tetragonal Li₃FeN₂ (space group I-42d) by HSE06 hybrid DFT → calculated electronic band gap 3.13 eV
cubic Ti₄MoNi₃ (space group Im-3m) by r2SCAN meta-GGA → shear modulus 63.1 GPa, E 169 GPa
CdSnAs (space group P63mc) by r2SCAN+rVV10 → total magnetic moment per atom 0.00 μ_B/atom
Fe2PdSi2 (space group I4/mmm), no spin by r2SCAN meta-GGA → shear modulus 31.8 GPa, E 90.1 GPa
tetragonal Mn₃Co₄Ge (space group P4/mmm), (111) face by r2SCAN meta-GGA → vacuum work function 4.02 eV
trigonal BiGeSbO₆ (space group P312) by AFQMC on cohesion (against r2SCAN) → AFQMC correction to E_coh 0.03 eV per atom
monoclinic Cu₂HgRuSe₄ (space group P2₁) by r2SCAN+rVV10 → total magnetic moment per atom 0.00 μ_B/atom
Li3GaP2 (space group Cmce), start: r²SCAN by GW (G0W0 from r2SCAN) → calculated electronic band gap 2.35 eV [expt.: band gap 2.18 eV (powder, UV-Vis reflectance)]
monoclinic Hf₃S₅ (space group P2₁) by r2SCAN+rVV10 → mean atomic volume 20.7 Å³/atom
rhombohedral ZnFe₄GaO₈ (space group R3m) by r2SCAN+U → calculated electronic band gap 0.42 eV
orthorhombic Ru₃O₈ (space group Cmmm) by PBEsol+DMFT at 600 K, paramagnetic → DFT+DMFT mass enhancement factor 1.23, DMFT-calculated electronic heat capacity coefficient per f.u. 16.3 mJ/(mol K²), largest single-axis instantaneous local moment from dynamical mean-field theory 1.68 μB, largest long-lived local moment along one axis in paramagnetic DMFT 0.30 μB, DMFT gap in the paramagnetic phase 0.0 eV
orthorhombic Na₂CuO₂ (space group Immm) by r2SCAN+U → E(lowest collinear) − E(spin spiral) 0.5 meV per magnetic atom, spin-spiral rotation angle per unit length 346 ° per nm, spin-spiral period 10 Å, departure from collinearity between the closest mutually rotated neighbouring moments in the spiral 78 deg
monoclinic Fr₂BiCu₃F₁₁ (space group Cm) by r2SCAN+U → ρ 5.87 g/cc, energy above the convex hull of competing phases 26 meV atom⁻¹
cubic Ti₄Ta₃Mn (space group Im-3m) by r2SCAN meta-GGA → shear modulus 44 GPa, E 120 GPa
Sn2SiO4 (space group P-1) by r2SCAN+rVV10 → total magnetic moment per atom 0.00 μ_B/atom
Cu2RhO2F (space group Cmcm) by r2SCAN meta-GGA → ρ 6.10 g/cc, energy above the convex hull of competing phases 186 meV atom⁻¹, crystal binding energy relative to isolated atoms 4.10 eV per atom
tetragonal SrMnN₂ (space group I-42d) by r2SCAN meta-GGA → shear modulus 40 GPa, E 108 GPa
monoclinic HoCoFeCl₇ (space group C2/m) by r2SCAN+U+rVV10 → ρ 3.63 g/cc, energy above the convex hull of competing phases 20 meV atom⁻¹
MnAu2Sn3 (space group P3m1) by r2SCAN meta-GGA → ρ 9.11 g/cc, energy above the convex hull of competing phases 27 meV atom⁻¹, crystal binding energy relative to isolated atoms 3.46 eV per atom, density of states at the Fermi level 0.30 per eV per atom
monoclinic Tl₅Y₃S₁₂ (space group C2) by r2SCAN meta-GGA → mean atomic volume 26.7 Å³/atom
CaZnZrS4 (space group P4122) by r2SCAN meta-GGA → total magnetic moment per atom 0.00 μ_B/atom
cubic Ho₃Hf₅Os₈ (space group Pm-3m) by r2SCAN meta-GGA → shear modulus 102.4 GPa, E 263 GPa
triclinic Bi₃O₄ (space group P1) by r2SCAN+rVV10 → total magnetic moment per atom 0.00 μ_B/atom
monoclinic AuSbSe₂ (space group C2/c) by r2SCAN+rVV10 → ρ 7.36 g/cc, crystal binding energy relative to isolated atoms 3.19 eV per atom